DFT-r2SCAN predicts that ScInSiGeO7 (C2) (C2 ordering, 100% unlike pairs) has a volume of 12.3 Å³/atom. PBE0 gives InGa3TeSe3 (P3m1) (+1.5% biaxial (0001) strain at constant perpendicular cell length) a calculated band gap of 1.54 eV. DFT-PBEsol predicts that TiGeSi (F222) has a lattice constant a of 4.878 Å, a lattice constant b of 8.353 Å, a lattice constant c of 8.622 Å, a density of 5.618 g/cm³ and a mean distance to the nearest neighbour of 2.572 Å. DFT-PBEsol predicts that ThGa2 (P6/mmm) (-0.75% biaxial strain parallel to (0001)) has a volume of 21.4 Å³/atom. In the lab, unstrained ThGa2 (P6/mmm) shows a volume of 22.17 Å³/atom (diffraction). PET-OMat-S (machine-learned potential) gives Hf2ZrC3 (I4/mmm) (remark: without LO-TO splitting) a highest zone-center phonon of 613 cm-1. DFT-r2SCAN predicts that LaSb2As3 (P-6m2) (+0.75% biaxial strain parallel to (10-10)) has a lattice constant c of 10.78 Å, a density of 6.302 g/cm³, a mean distance to the nearest neighbour of 2.947 Å, a shortest distance from As to its first shell of neighbours of 2.907 Å, a longest distance from As to its first shell of neighbours of 3.085 Å and a strain normal to the (10-10) plane of -0.719 %. DFT-r2SCAN gives Pb3Zn2SeTe4 (C2/m) (uniaxial strain ∥ [100]: +1.6%) a longest distance from Zn to its first shell of neighbours of 2.710 Å and a mean transverse strain of -0.374 %. DFT (LDA) gives rhombohedral perovskite LaAlO3 (+3% biaxial strain parallel to (11-20)) a volume of 11.0 Å³/atom. Experiment gives unstrained LaAlO3 (R-3c) a volume of 11.05 Å³/atom (diffraction). Tersoff (force field) gives ordered Ge0.625Si0.375 (Cm) (+3% biaxial strain parallel to (001)) an energy relative to the unstrained cell of 20.16 meV/atom and a mean in-plane stress, positive in tension of 4.774 GPa. DFT (LDA) predicts that ordered CuSe0.5Te0.5 (P-6m2) (uniaxial strain ∥ [0001]: +0.8%) has a volume of 18.1 Å³/atom. GW (G0W0 from PBE) gives 2H-SiC (P63mc) a calculated smallest direct gap of 4.903 eV. In experiments on SiC (3C, F-43m), the smallest direct gap is 6.0 eV (298 K). MACE-MPA-0 (machine-learned potential) gives KAs4O6I (P6/mmm) a formation energy of -1.45 eV/atom. DFT-PBEsol predicts that AlGa2As3 (P3m1) has a volume of 22.8 Å³/atom. DFT-PBE predicts that L12 Ni3Fe (Pm-3m) has an elastic constant C12 of 156.3 GPa, an elastic constant C44 of 135.2 GPa, a largest spin moment on one atom of 2.909 μB, a Poisson's ratio (Hill average) of 0.286, a longitudinal speed of sound in a polycrystal of 6.165 km/s and a transverse speed of sound in a polycrystal of 3.376 km/s. Experimentally, Ni3Fe (Pm-3m) has a C12 of 148 GPa (298 K), a C44 of 123 GPa (rectangular parallelepiped resonance) and an ordered moment of 3.1 μB (single crystal, for Fe, 300 K, atomically ordered, neutron scattering). DFT-HSE06 predicts that BeZnSeTe (P3m1) has a calculated smallest direct gap of 2.024 eV. DFT-PBE gives rock-salt ScSe (+2.4% strain along [111], no Poisson relaxation) a mean distance to the nearest neighbour of 2.762 Å, a shortest distance from Se to its first shell of neighbours of 2.762 Å and a longest distance from Se to its first shell of neighbours of 2.762 Å.